Simulation summary

With PET-OMAD-S (machine-learned potential), we obtain for Al2 Nb2 Ta1 W3 [C2, #5] a mean atomic volume of 16.1 Å3/atom.

Calculations on Nb5 Te4 [I4/m, #87] (+2% uniaxial deformation along [001]) with PET-OMat-S (machine-learned potential) yield an energy difference ΔE with respect to the unstrained lattice of 1.149 meV per atom and a σ (uniaxial, tension positive) of 0.812 GPa.

Calculations on rock-salt HfN [Fm-3m, #225] with LDA (remark: doubtful: it includes the strain energy of another functional's geometry) yield an energy relative to the P63/mmc phase of -36.15 meV per atom.

Calculations on Ba3 Ge2 O6 Sr1 [P-3m1, #164] (-2% (10-10) biaxial strain) with HSE06 yield a calculated Eg^dir of 3.192 eV, a harmonic average of the effective mass of holes over crystal directions of 1.033 m0, an energy difference ΔE with respect to the unstrained lattice of 3.570 meV per atom and an avg. in-plane stress (+ = tension) of -1.849 GPa.

With r²SCAN, we obtain for In3 Pt1 [I4/mmm, #139] a mean atomic volume of 20.9 Å3/atom.

Calculations on anatase TiO2 (-1% uniaxial deformation along [100]) with rigid-ion Morse (force field) yield an energy difference ΔE with respect to the unstrained lattice of 0.880 meV per atom and a σ (uniaxial, tension positive) of -2.478 GPa.

Calculations on Ag1 As2 Au1 K2 Rb2 [Pm, #6] with HSE06 yield a calculated Eg^dir of 1.772 eV.

Calculations on NaCdF3 [Pm-3m] with PBEsol (remark: without LO-TO splitting) yield a highest optical phonon frequency at Γ of 462 cm-1.

With HSE06, we obtain for Co4 P1 Si3 Y2 [P4mm, #99] (ferromagnetic order) a calculated Eg of 0.00 eV.

As measured, BaBiO3 (C2/m) at ambient pressure has a volume of 16.42 Å³/atom (diffraction). With PET-OMAD-S (machine-learned potential), we obtain for cubic perovskite BaBiO3 (under an applied pressure of 2 GPa) a mean atomic volume of 16.3 Å3/atom.

Calculations on Mo1 Nb2 V3 [R-3m, #166] (with the lattice vectors of Nb2Cr3Mo) with r²SCAN yield a calculated Eg of 0.00 eV.

Calculations on Br1 N3 Pb1 [P2_1/m, #11] with PET-OMAD-S (machine-learned potential) (remark: without LO-TO splitting) yield a highest optical phonon frequency at Γ of 2088 cm-1.

Calculations on Al4 Co2 Ir3 [Pmmm, #47] (ferromagnetic alignment) with AM05 yield a largest local magnetic moment (spin contribution) of 1.662 Bohr magnetons.

As measured, O5 Sb2 (C2/c) has a volume of 11.37 Å³/atom (diffraction). With PBEsol, we obtain for O5 Sb2 [C2/c, #15] a mean atomic volume of 11.7 Å3/atom.

Calculations on Ba1 C6 Ta4 [P4/mmm, #123] (with the lattice vectors of BaTa4O6) with r²SCAN yield a mean NN distance of 2.096 angstrom and an average distance from the C site to its first coordination shell of 2.066 angstrom.

Calculations on Cu1 Mn1 Pd4 [P-1, #2] with PBEsol yield a net magnetic moment μ of 0.00 μB/atom.

With r²SCAN, we obtain for Co4 Na1 O8 Y1 [F-43m, #216] (-1% (001) biaxial strain) (remark: doubtful) a harmonic average of the effective mass of holes over crystal directions of 6.706 m0.

With PET-MAD-S 1.6 (machine-learned potential), we obtain for Bi2 Ca1 Li2 Na2 [R-3m, #166] a G_VRH of 20.04 GPa, an aggregate Young's modulus Y (VRH) of 47.43 GPa, a C11 of 59.61 GPa, a C12 of 12.33 GPa, a C13 of 11.29 GPa and a C33 of 39.71 GPa.

With PBEsol, we obtain for Al1 Mg1 Pd6 [P4/mmm, #123] a bulk modulus B of 168 GPa.

With PBEsol, we obtain for Ba2 Bi1 O6 Sc1 [Fm-3m, #225] an electron band mass of 0.52 m0.

Calculations on Al1 In4 N3 P2 [Cm, #8] with PET-OMAD-S (machine-learned potential) yield a lowest q = 0 optical phonon frequency ν_opt (minus sign if imaginary) of 53.66 cm-1.

Calculations on Ag2 Co3 Ti2 [R3m, #160] with r²SCAN yield a mean atomic volume of 14.5 Å3/atom.

With LDA+U, we obtain for Co2 O4 Pd1 Si1 [Fmm2, #42] (+1.5% (001) biaxial strain) a largest local magnetic moment (spin contribution) of 2.602 Bohr magnetons.

Experimentally, La1 O4 Ta1 (Pbca) has a volume of 13.66 Å³/atom (diffraction). Calculations on La1 O4 Ta1 [Pbca, #61] with r2SCAN+SOC yield a mean atomic volume of 13.8 Å3/atom.